Within r2SCAN+D4, CaO (P63/mmc) is found to have a static dielectric constant of 13. Experimentally, CaO (Fm-3m) has a static permittivity of 11.8 (283 K, dielectric measurement at 2 MHz).

Within r²SCAN, Bi1 Br6 Li2 Na1 (R-3, #148) is found to have a static dielectric constant of 11.

Na2YScSeS3 (Pm) was studied in GGA-PBEsol, where its static dielectric constant equals 15.

Within GGA-PBEsol, Rb1 S4 Tl1 Y2 (P-6m2, #187) is found to have a static dielectric constant of 15.

Ca1 O4 W1 (P2/c, #13) was studied in GGA-PBEsol, where its static dielectric constant equals 15. Experiment gives Ca1 O4 W1 (I41/a) a static permittivity of 10 (ceramic, microwave frequency, sintered 1150 C).

Within r²SCAN, Cl3 Cs1 In1 (R-3, #148) is found to have a static dielectric constant of 13.

B2 Ba2 Mg1 O6 (R-3m, #166) was studied in r²SCAN, where its static dielectric constant equals 11.

Fr2CsH3 (I4/mmm) was studied in r2SCAN+D3(BJ)-ATM, where its static dielectric constant equals 9.

TeSeO6 (R-3) (-1.2% uniaxial strain along [0001]) was studied in GGA-PBEsol (remark: doubtful), where its static dielectric constant equals 19.

Ge1 O4 Zr1 (Cmmm, #65) was studied in r²SCAN, where its static dielectric constant equals 23.

Within r²SCAN, Ac1 Br2 I1 (Cmcm, #63) (uniaxial [010] strain of +2%) is found to have a static dielectric constant of 10.

Ca1 Cl6 Na2 Pb1 (R3, #146) was studied in GGA-PBEsol, where its static dielectric constant equals 9.

Au1 Cs3 K2 Sb2 (R-3m, #166) was studied in r2SCAN+D3(BJ), where its static dielectric constant equals 11.

Within GGA-PBEsol, LiCdAlS3 (Cm) is found to have a static dielectric constant of 8.

Within r²SCAN, Cd1 Mg1 S4 Zn2 (R3m, #160) is found to have a static dielectric constant of 8.

O12 Pb5 Sn3 (P1, #1) was studied in GGA-PBEsol (remark: doubtful), where its static dielectric constant equals 27.